Calculated properties

Q: What does AM05 give for the (001) surface of Mg2C3 [Pnnm] (7.4 Å film)?
A: The E_vac − E_VBM is 3.5 eV.

Task: estimate the r2SCAN+D3(BJ)-ATM result for an ordered Cd₀.₅Zn₀.₅O(010) slab [#33] (film thickness 10.3 Å).
Answer: E_vac − E_VBM 6.0 eV

Task: estimate the HSEsol result for the (010) surface plane of aluminum niobate (AlNbO₄) [#18] (film thickness 9.9 Å).
Answer: E_vac − E_VBM 7.7 eV

Experiment gives ZrSe2 (P-3m1) an ionisation energy of 6.12 eV (single crystal, (001) face, photoemission).
Q: What does HSE06+D3 give for a nanosheet of zirconium diselenide (ZrSe₂) [#186] (number of layers: 3) (remark: doubtful)?
A: The E_vac − E_VBM is 6.2 eV.

Task: estimate the DFT-HSE06 result for an O₆Pb₃Sn(11-20) slab [#148] (film thickness 11.9 Å).
Answer: E_vac − E_VBM 5.7 eV

Task: estimate the DFT-r2SCAN result for a CaP₂Zr(11-20) slab [#160] (film thickness 3.8 Å).
Answer: E_vac − E_VBM 4.6 eV

Q: What does DFT-r2SCAN give for a neutral S-on-Br antisite in a sheet of ZrS2Br2 (30-atom cell) (remark: doubtful)?
A: The E_vac − E_VBM is 6.4 eV.

Q: What does DFT-r2SCAN give for a (010) slab of BaPZn (about 12 Å thick, orientation given in the ordered crystal's axes, with cadmium in place of the outermost zinc)?
A: The E_vac − E_VBM is 3.0 eV.

Q: What does DFT-HSE06 give for a CuMg₄O₅(110) slab [#139] (film thickness 8.4 Å)?
A: The E_vac − E_VBM is 3.8 eV.

Task: estimate the WC result for an Al₂Cs₂P₂S(010) slab [#12] (film thickness 4.0 Å).
Answer: E_vac − E_VBM 3.4 eV

Task: estimate the BEEF-vdW result for an O₃VZn(010) slab [#63] (film thickness 20.3 Å).
Answer: E_vac − E_VBM 5.5 eV

Q: What does DFT-PBEsol give for the (001) surface of SrLa2SnO6 [P21/c] (12.0 Å film)?
A: The E_vac − E_VBM is 5.1 eV.

Q: What does r2SCAN+D4+SOC give for a nanosheet of ClH₂HgN [#51] (number of layers: 2)?
A: The E_vac − E_VBM is 8.0 eV.

Q: What does DFT-PBEsol give for a BaCaSi(010) slab [#62] (film thickness 5.0 Å) (remark: doubtful: the pseudopotential, basis or grid may have caused an error)?
A: The E_vac − E_VBM is 0.5 eV.

Task: estimate the N12-SX result for a KO₂Y(11-20) slab [#194] (film thickness 8.6 Å).
Answer: E_vac − E_VBM 3.7 eV

Task: estimate the DFT-HSE06 result for a (100) slab of F₆K₂NaSc (≈12-Å-thick layer).
Answer: E_vac − E_VBM 8.2 eV

Task: estimate the mTASK result for a Na₂PtS₂(010) slab [#71] (film thickness 9.9 Å).
Answer: E_vac − E_VBM 4.7 eV

Q: What does DFT-HSE06 give for a (100) film of Fr4OCl2 (about 14 Å thick (on the ordered crystal's own axes))?
A: The E_vac − E_VBM is 2.7 eV.

Task: estimate the rev-vdW-DF2 result for a nanosheet of AlCl₆Sc [#146] (number of layers: 2).
Answer: E_vac − E_VBM 8.1 eV

Q: What does DFT-PBEsol give for a BiO₈V₂Y(100) slab [#119] (film thickness 3.6 Å)?
A: The E_vac − E_VBM is 7.1 eV.

Task: estimate the HSEsol result for a Li₂MgO₄Ti(100) slab [#119] (film thickness 8.1 Å).
Answer: E_vac − E_VBM 6.9 eV

Task: estimate the HISS result for a CuK₂NbSe₄(100) slab [#70] (film thickness 7.1 Å).
Answer: E_vac − E_VBM 4.0 eV

Task: estimate the DFT-PBEsol result for a (001) slab of ordered Mg₀.₅Zn₀.₅O (thickness ≈ 12 Å, indexed as {110} in the underlying cubic cell, Cd substituted for the outermost Zn).
Answer: E_vac − E_VBM 4.5 eV

Q: What does DFT-PBEsol give for a sheet of ScInS3?
A: The E_vac − E_VBM is 6.4 eV.

Q: What does HSE03 give for the (100) surface of In4GaNAs4 [I-4] (4.5 Å film)?
A: The E_vac − E_VBM is 4.9 eV.

Task: estimate the DFT-r2SCAN result for a CdHg₄SeTe₄(010) slab [#44] (film thickness 9.1 Å).
Answer: E_vac − E_VBM 5.2 eV

Task: estimate the DFT-HSE06 result for an AsB₂InP₂(11-20) slab [#156] (film thickness 5.2 Å).
Answer: E_vac − E_VBM 4.7 eV

Task: estimate the rVV10 result for a nanosheet of GeI₂La₂ [#164] (1L nanosheet).
Answer: E_vac − E_VBM 5.0 eV

Task: estimate the TASK result for the (010) surface plane of magnesium orthogermanate (Mg₂GeO₄) [#55] (film thickness 13.5 Å).
Answer: E_vac − E_VBM 6.5 eV

Q: What does HISS+SOC give for an Ag₂S₂Sr(0001) slab [#164] (film thickness 20.7 Å)?
A: The E_vac − E_VBM is 5.3 eV.

Q: What does DFT-HSE06 give for a neutral vacant Zr site (Va_Zr) in a sheet of zirconium diiodide (ZrI₂) (36 atoms/cell) (remark: doubtful: the run may have ended in a false, metastable or unconverged electronic or spin state)?
A: The E_vac − E_VBM is 4.4 eV.

Q: What does r2SCAN+D3(BJ)-ATM give for the (100) surface of Ag2S3 [Fdd2] (12.0 Å film)?
A: The E_vac − E_VBM is 5.6 eV.